Computed values

TlZnMoO$_{5}$H [Pnma, #62] | r2SCAN+rVV10 | E$_{f}$: -1.70 eV atom⁻¹
Sc2TaMoC4 [Imma] | r2SCAN | E$_{f}$: -0.63 eV atom⁻¹
AlCuPtNi [Pmmm, #47] | r2SCAN | E$_{f}$: -0.58 eV atom⁻¹
In$_{2}$Au$_{4}$Rb [I4/mcm, #140] | r2SCAN+rVV10 | E$_{f}$: -0.28 eV atom⁻¹
Rb3YF6 [R-3] | r2SCAN | E$_{f}$: -3.55 eV atom⁻¹
PbRb$_{2}$GeBr$_{6}$ [Pc, #7] | r2SCAN | E$_{f}$: -1.31 eV atom⁻¹
GaO$_{2}$H [R3m, #160] | r2SCAN+rVV10 | E$_{f}$: -1.75 eV atom⁻¹; vs expt.: GaO2H (Pnma): formation enthalpy -705.1 kJ/mol (powder, from solubility measurements and heat-capacity entropy)
K2Nb4O11 [R3c] | r2SCAN | E$_{f}$: -2.84 eV atom⁻¹